cubic perovskite AgMgF3 by r2SCAN with spin–orbit coupling → spin-orbit-induced spin splitting in the valence band 0.00 meV, valence-band spin-splitting coefficient α 0.00 eV Å, spin splitting of the conduction band 0.00 meV, linear spin-splitting coefficient of the conduction band 0.00 eV Å
NaAg2AlF6 in R-3 by r²SCAN → principal component of the electric field gradient at the aluminum site 0.063 ×10²¹ V/m², Al quadrupolar asymmetry parameter ηQ 0.00, Al quadrupolar coupling magnitude 0.222 MHz, maximum aluminum nuclear quadrupole resonance (NQR) frequency 0.067 MHz, principal component of the electric field gradient at the fluorine site 4.91 ×10²¹ V/m², F quadrupolar asymmetry parameter ηQ 0.31
C12H12Br2CdN2 in C2/c by r2SCAN+rVV10 → K/G 2.37, vl 3.32 km/s, vt 1.72 km/s, mean sound velocity vm 1.93 km/s, Debye characteristic temperature 258 K, minimum lattice thermal conductivity 0.76 W/m-K
K2InGaF6 in R-3 by r²SCAN → occupation n_4s per Ga atom 0.4, centroid of the occupied Ga 4s PDOS (E_VBM = 0) -7.20 eV, occupation n_4p per Ga atom 0.6, centroid of the occupied Ga 4p PDOS (E_VBM = 0) -5.18 eV, occupation n_2p per F atom 5.6, centroid of the occupied F 2p PDOS (E_VBM = 0) -3.86 eV
Cu2MgSiS4 in I-42m by HSE → calculated minimum vertical gap between the valence and conduction bands 2.98 eV, calculated electronic band gap Eg with SOC included 2.96 eV; vs observed: Cu2MgSiS4 (Pmn21): band gap 3.2 eV (powder, UV/Vis/NIR diffuse reflectance)
Ba2TmPaS6 in P21/c by r2SCAN+rVV10 shifted to the HSE06 gap (remark: 4f levels left out) → direct absorption edge (α = 1 μm⁻¹) 3.28 eV, calculated offset of the absorption onset above the band gap 0.16 eV, direct absorption edge (α = 10 μm⁻¹) 3.40 eV, 589 nm absorption coefficient due to k-conserving transitions 0.00 per μm, theoretical maximum power conversion efficiency of a 0.5 μm thick solar cell from direct absorption 2.4 %
MgPtGe in F-43m by r²SCAN → calculated energy gap 0.00 eV
CsCrTiF6 in C2 by r2SCAN+U → me* 10.00 mₑ
BaLa3Se4 in P63/mmc by r2SCAN+rVV10 → unscreened Drude plasma energy 3.55 eV, minimum Drude plasma frequency over polarization directions 2.79 eV, lowest-energy plasmon 11.55 eV, total solar absorptance of an opaque surface 53 %, luminous transmittance T_lum for a 10 nm thin film 75 %, width of the energy range where the principal components of Re ε differ in sign 0.00 eV
C6H6NNaO3S in P21/c by r2SCAN+rVV10 → C11 28.6 GPa, C12 9.2 GPa, C13 7.8 GPa, C22 33.8 GPa, C23 14.6 GPa, C33 31.3 GPa
AgAu6Ga2 in Amm2 by r²SCAN → average interband contribution to Im(ε) in the 800–2500 nm range 54
Ca2MgNi4Sb3 in P-4m2 by r²SCAN → average QTAIM atomic volume of Ca 14.1 Å3, average QTAIM atomic volume of Mg 6.8 Å3, average QTAIM atomic volume of Ni 18.5 Å3, average QTAIM atomic volume of Sb 27.4 Å3
Zr2V3Si in P63/mmc by r²SCAN → interband contribution to ε2 at 0.5 eV 87, interband contribution to ε2 at 0.75 eV 64, interband contribution to ε2 at 1 eV 51, interband contribution to ε2 at 1.25 eV 41, interband contribution to ε2 at 1.5 eV 30, interband contribution to ε2 at 2 eV 21
La4Al6O15 in C2/c by r²SCAN → E_hull 113 meV atom⁻¹, cohesive energy of the solid 6.64 eV atom⁻¹, calculated density 4.71 g/cc
ZrPd4Zn2In in P4/mmm by r²SCAN → Zr 4d partial density of states at the Fermi level per eV per Zr atom 0.99, Pd 4d partial density of states at the Fermi level per eV per Pd atom 0.20, Zn 3d partial density of states at the Fermi level per eV per Zn atom 0.007, In 5s partial density of states at the Fermi level per eV per In atom 0.082, In 5p partial density of states at the Fermi level per eV per In atom 0.38
Ca2ScGaS5 in Cmc21 by r2SCAN shifted to the HSE06 gap → direct absorption edge (α = 1 μm⁻¹) 3.24 eV, calculated offset of the absorption onset above the band gap 0.48 eV, direct absorption edge (α = 10 μm⁻¹) 3.84 eV, 589 nm absorption coefficient due to k-conserving transitions 0.00 per μm, theoretical maximum power conversion efficiency of a 0.5 μm thick solar cell from direct absorption 2.4 %